DFT results

| compound | symmetry | system | theory | remark | result | experiment |
|---|---|---|---|---|---|---|
| ordered RbLiTe0.5Se0.5 | Imma, no. 74 | +2% uniaxial strain along [001], other dimensions held | r2SCAN meta-GGA | - | static dielectric constant 8.7 | - |
| PbCdSSe | P6_3mc, no. 186 | - | HISS | - | volume 31.8 A^3/atom | - |
| tantalum arsenide | I4_1md, no. 109 | +1% uniaxial strain along [001] | AM05 | - | volume 17.1 A^3/atom | - |
| kesterite CZTS | - | +2.4% biaxial strain in the (001) plane | r2SCAN meta-GGA | - | volume 20.2 A^3/atom | unstrained Cu2ZnSnS4 (I-4): volume 20.02 Å³/atom (293 K, diffraction) |
| yttrium indium gallium nitride YIn3GaN5 | R3m, no. 160 | on the lattice of ScIn3GaN5 | HSE06 hybrid DFT | without LO-TO splitting | highest-frequency Γ mode without LO–TO splitting 724 1/cm | - |
| barium lead magnesium oxide BaPb2MgO | P4/mmm, no. 123 | - | HSE06 hybrid DFT | - | theoretical energy gap 0.00 eV | - |
| ordered W0.75Mo0.25S1.25Se0.75 | P3m1, no. 156 | +0.8% uniaxial strain along [11-20] | r2SCAN+D3(BJ) | - | lowest zone-center optical phonon frequency (negative if imaginary) 16.43 1/cm | - |
| Ce2FeCo3P4 | C222 | - | optB86b-vdW | doubtful: it includes the strain energy of another functional's geometry | enthalpy of mixing ΔH_mix from the I4/mmm end members CeFe2P2 and CeCo2P2 13.68 meV per atom | - |
| barium strontium cadmium arsenide BaSrCdAs2 | Cmc2_1, no. 36 | - | r2SCAN meta-GGA | doubtful | static dielectric constant 16.7 | - |
| P2Te5 | C2/m, no. 12 | - | DFT-LDA | - | density of states N(E) averaged over approximately E_F ± 0.2 eV 0.210 states/eV per atom | - |
| Zr2Pd4HgAu intermetallic | Cmmm, no. 65 | - | HSE06 hybrid DFT | - | compression modulus 167 GPa | - |
| barium copper silver oxide Ba2CuAgO3 | Cm, no. 8 | - | DFT (PBEsol) | - | mean electronic dielectric constant ε_∞ 4.702; n_avg (long-wavelength limit, mean over directions) 2.168 | - |
| ordered Mg0.5Zn0.5O | P-4m2, no. 115 | at 5 GPa | PET-OMat-S (machine-learned potential) | - | volume 11.8 A^3/atom | - |
| Li3MoO3F3 | R3, no. 146 | - | r2SCAN meta-GGA | - | lowest zone-center optical phonon frequency (negative if imaginary) 162.4 1/cm; mean electronic dielectric constant ε_∞ 2.846; n_avg (long-wavelength limit, mean over directions) 1.687; birefringence n_∥ − n_⊥ relative to the optic axis -0.135 | - |
| zinc silicide Zn5Si | P-62m, no. 189 | - | HISS+SOC | - | density of states N(E) averaged over approximately E_F ± 0.2 eV 0.238 states/eV per atom | - |
| CdAs2 | I4122 | - | r2SCAN meta-GGA | - | lattice constant a 8.052 Å; length of lattice vector c 4.711 Å; volumetric mass density 5.703 g/cc; mean nearest-neighbour distance 2.537 Å | a = 7.95, c = 4.67 Å (powder, X-ray diffraction), density 5.88 g/cm³ (tetragonal) |
| tungsten aluminum carbide W2AlC | P6_3/mmc, no. 194 | on the lattice of Ti2AlC | HSE06 hybrid DFT | - | theoretical energy gap 0.00 eV | - |
| In2AlAsSb2 | P3m1, no. 156 | - | r2SCAN meta-GGA | - | volume 30.9 A^3/atom | - |
| WMoSn intermetallic | I4/mmm, no. 139 | +1% biaxial strain in the (001) plane | r2SCAN meta-GGA | - | volume 18.9 A^3/atom | - |
| Cu2CdSnSeSTe2 | Cm, no. 8 | - | DFT (PBEsol) | - | density of states N(E) averaged over approximately E_F ± 0.4 eV 0.157 states/eV per atom; Hill shear modulus 20.51 GPa; Young's modulus E in the Hill approximation 55.06 GPa; frequency of the highest optical mode at Γ in the computed cell 285.5 1/cm; enthalpy of mixing ΔH_mix from the Fmm2 end members Cu2CdSnSe2Te2 and Cu2CdSnS2Te2 -2.076 meV per atom; isotropic Poisson ratio (VRH) 0.342 | - |
| defect chalcopyrite zinc aluminum selenide | - | - | r2SCAN meta-GGA | - | mean phonon thermal conductivity κ_ph at a temperature of 300 K 9.021 W m-1 K-1; 300 K lattice thermal conductivity (LTC) transverse to the c axis 8.542 W m-1 K-1; phonon thermal conductivity along the c-axis at 300 K 9.978 W m-1 K-1; directionally averaged lattice thermal conductivity at 300 K without isotope scattering 9.354 W m-1 K-1 | - |
| Al2S2Te | I4_1md, no. 109 | - | WC | - | volume 25.0 A^3/atom | - |
| SeOF2 | Pca21 | - | rVV10 | - | volume 15.7 A^3/atom | volume 16.44 Å³/atom (diffraction) |
| KSbTe2 | C2/c, no. 15 | - | r2SCAN meta-GGA | - | volume 40.8 A^3/atom | - |